Calculated properties

Calculations on SbTeSe4 in C2/m (C2/m ordered phase) with r2SCAN+D3(BJ) yield a density of 5.833 g/cm³ and a mean distance to the nearest neighbour of 2.793 Å.

With LDA+U, we obtain for NiMoF6 in R-3 (+2.4% strain along [0001], no Poisson relaxation) a largest spin moment on one atom of 1.702 μB.

Calculations on Sn3NO4F3 in R3 with SevenNet-l3i5 (machine-learned potential) yield a bulk modulus of 10 GPa.

With r2SCAN+rVV10, we obtain for Ti3In in Cmcm (remark: doubtful: the average over energy may be far from the value at the Fermi level itself, and can even change the other way) a density of states within about 0.2 eV of the Fermi level of 0.856 states/eV per atom.

Calculations on In3AlP3As in Cm with DFT (PBEsol) yield a mean electron mass of 0.07 electron masses.

With DFT-LDA, we obtain for MnFeAl in I4mm a net moment of 0.00 μB per atom.

With PET-OMAD-S (machine-learned potential), we obtain for AgCd2GaSe4 in Cm an energy of formation of -0.45 eV per atom.

With HSE06 hybrid DFT, we obtain for GdAu2Li in Fm-3m a theoretical band gap of 0.00 eV.

With OFR2, we obtain for HgInGa4Se8 in P-42m (+0.5% isotropic strain within the (001) plane) a density of states within about 0.4 eV of the Fermi level of 0.273 states/eV per atom.

Calculations on Mg3WPd12 in P4/mmm with DFT-LDA yield a theoretical band gap of 0.00 eV.

With DFT (PBEsol), we obtain for HfNbMo2N4 in P-3m1 (P-3m1 order with 33% unlike pairs) a volume of 10.3 Å³ per atom.

As measured, MnO2 (P42/mnm) has an ordered moment of 2.34 μB (rutile, for Mn, neutron scattering). Calculations on beta-MnO2 in P42/mnm with DFT (PBEsol) yield a density of states within about 0.2 eV of the Fermi level of 0.241 states/eV per atom and a largest spin moment on one atom of 2.133 μB.

Calculations on Hg3Be2S5 in R3m (-2% uniaxial strain along [0001]) with DFT (PBEsol) yield a volume of 20.5 Å³ per atom.

With SevenNet-l3i5+D3(BJ) (machine-learned potential), we obtain for C4F6 in R-3m (+1% isotropic strain within the (0001) plane) a volume of 13.2 Å³ per atom.

With PBEsol+DMFT, we obtain for Ru2HfVN4 in R3m a theoretical band gap of 0.00 eV.

Calculations on Fe4CoAl5 in P4/mmm with MACE-MPA-0 (machine-learned potential) yield an energy of formation of -0.39 eV per atom.

With DFT-LDA, we obtain for NbMo5N3 in P3m1 (remark: doubtful: it includes the strain energy of another functional's geometry) an energy of formation of -0.75 eV per atom.

Calculations on HfZr3S4Se4 in P3m1 with M08-SO yield a theoretical smallest direct gap of 3.573 eV.

With DFT (PBEsol), we obtain for La3RuSn in Fmmm a theoretical band gap of 0.00 eV.

Calculations on ScCrB4 in Cmmm with DFT (PBEsol) yield a density of states within about 0.4 eV of the Fermi level of 0.262 states/eV per atom.

Calculations on BaCuPS4 in I-4 with r2SCAN meta-GGA yield an energy of formation of -0.98 eV per atom.

Calculations on LiRhSe2 in P-3m1 (at 8 GPa) with WC yield a volume of 15.8 Å³ per atom.

With TM, we obtain for Cr4WC4N in R-3m (remark: doubtful: it includes the strain energy of another functional's geometry) an energy of formation of 0.01 eV per atom.

With r2SCAN meta-GGA, we obtain for Nb2VSi2 in P4/mbm (remark: doubtful: two programs disagree under PBEsol) an extinction coefficient at 589 nm of 3.028.